{"compound": "TiZrGe", "space_group": "Ima2", "method": "r²SCAN+D3(BJ)", "density of states within about 0.2 eV of the Fermi level [states/eV per atom]": 0.463}
{"compound": "cubic Mg1 Te1", "space_group": "Fm-3m, cubic", "method": "LAK", "volume [Å³/atom]": 27.1, "experiment": "Mg1 Te1 (P63mc): volume = 32.42 Å³/atom (diffraction)"}
{"compound": "hexagonal As2 Au1 Ba2 Li1", "space_group": "P-6m2, hexagonal", "system": "under biaxial strain of -1% in the (10-10) plane", "method": "DFT (LDA)", "density of states within about 0.2 eV of the Fermi level [states/eV per atom]": 0.025}
{"compound": "trigonal Br6 In1 Mg1 Rb1", "space_group": "P312, trigonal", "method": "optPBE-vdW", "formation energy [eV/atom]": -1.56}
{"compound": "tetragonal Co1 Nb2", "space_group": "I4/mcm, tetragonal", "method": "DFT-r2SCAN", "resistivity at 300 K [μΩ cm]": 46.2}
{"compound": "orthorhombic ordered Zn0.4Cd0.6Se0.4Te0.6", "space_group": "Imm2, orthorhombic", "system": "pressure: 2 GPa", "method": "DFT-HSE06", "computed band gap [eV]": 1.60}
{"compound": "cubic Ca6 O8 Sn1", "space_group": "Fm-3m, cubic", "method": "DFT-PBEsol", "remark": "without LO-TO splitting", "highest zone-center phonon [cm-1]": 524}
{"compound": "hexagonal Al1 B8 In2 Ta1", "space_group": "P6/mmm, hexagonal", "method": "DFT-HSE06", "remark": "without LO-TO splitting", "highest zone-center phonon [cm-1]": 879}
{"compound": "CuSiAsSe", "space_group": "R3m", "method": "PBEsol+D3", "density of states within about 0.2 eV of the Fermi level [states/eV per atom]": 0.118}
{"compound": "rhombohedral Al2 B5 N6 P1", "space_group": "R3m, rhombohedral", "system": "under biaxial strain of +3% in the (0001) plane", "method": "GFN1-xTB (tight binding)", "density of states within about 0.4 eV of the Fermi level [states/eV per atom]": 0.035, "energy relative to the unstrained cell [meV/atom]": 16.71, "mean in-plane stress, positive in tension [GPa]": 10.40}
{"compound": "tetragonal Ag2 Mn1 Pb1 Te4", "space_group": "I-42m, tetragonal", "system": "lattice parameters set to Ag2HgPbTe4 values", "method": "DFT-PBEsol", "lowest optical phonon at the zone centre (negative if imaginary) [cm⁻¹]": 35.61}
{"compound": "rhombohedral C2 Hf1 Mo1", "space_group": "R3m, rhombohedral", "method": "BLYP", "volume [Å³/atom]": 11.9}
{"compound": "Al2BP3", "space_group": "I-4m2", "system": "+6.75% shear strain between [001] and [110]", "method": "DFT-HSE06", "computed band gap [eV]": 1.33}
{"compound": "orthorhombic Ag1 Cu3 Nb6", "space_group": "Amm2, orthorhombic", "system": "under biaxial strain of -2.25% in the (010) plane", "method": "PET-OMat-S (machine-learned potential)", "volume [Å³/atom]": 16.2}
{"compound": "hexagonal Cu1 Pt1 Ti1", "space_group": "P63/mmc, hexagonal", "method": "optB88-vdW", "density of states within about 0.2 eV of the Fermi level [states/eV per atom]": 0.767}
{"compound": "tetragonal Al1 Pd2 V1", "space_group": "P4/mmm, tetragonal", "method": "DFT-HSE06", "formation energy [eV/atom]": -0.59}